## InCu2N (space group Cmcm)
GGA-PBE results
E_f: 0.4 eV per atom

## ZnCdO2 (space group I41/amd)
MACE-MPA-0 (machine-learned potential) results
volume per atom: 12 Å³/atom

## AlB2As3 (space group P-6m2), at 2 GPa
PBE+D3(BJ) results
unit-cell parameter a: 3.367 Å
lattice parameter c: 20.59 Å
crystallographic density D_x: 4.491 g cm⁻³
average nearest-neighbor distance ⟨d_NN⟩: 2.084 Å
min. B–1NN distance: 1.944 Å
maximum first-shell bond length around boron: 2.116 Å

## AlBAs2 (space group P3m1)
r²SCAN results
E_f: -0.1 eV per atom

## Ni5Pd4Fe2Mn (space group Pmm2), +1% biaxial strain parallel to (001)
PET-OMat-S (machine-learned potential) results
E(ε) − E(0): 1.570 meV atom⁻¹
average in-plane stress (σ_xx + σ_yy)/2 (tensile > 0): 1.918 GPa

## BiAs3Se2Te4, free-standing 2D crystal, constrained to the BiSb3Se2Te4 lattice
GGA-PBE results
computed direct gap E_g,dir: 0.728 eV

## NaK3S2O8 (space group P-3m1)
GGA-PBEsol results
volume per atom: 14 Å³/atom
observed: volume 14.59 Å³/atom (diffraction)

## cubic PbHfO3 (space group Pm-3m)
mBJ results
computed band gap E_g: 3.6 eV
observed: PbHfO3 (perovskite, Pbam): band gap 3.4 eV (optical measurement)

## NbAs (space group I41md), constrained to the NbP lattice
GGA-PBEsol results
remark: without LO-TO splitting
maximum zone-center phonon frequency (no LO-TO splitting): 328 1/cm
observed: unstrained NbAs (body-centred tetragonal, non-centrosymmetric (C4v), I41md): highest zone-centre phonon 275 cm⁻¹ (single crystal, 300 K, Raman spectroscopy)

## orthorhombic CrB
rSCAN results
volume per atom: 8 Å³/atom
observed: volume 8.55 Å³/atom (diffraction)

## Al2TeSe (space group R3m)
PBE+D3(BJ) results
volume per atom: 27 Å³/atom

## Ta2CuAgO6 (space group R32), uniaxial strain ε = -1% along [0001]
GGA-PBEsol results
volume per atom: 11 Å³/atom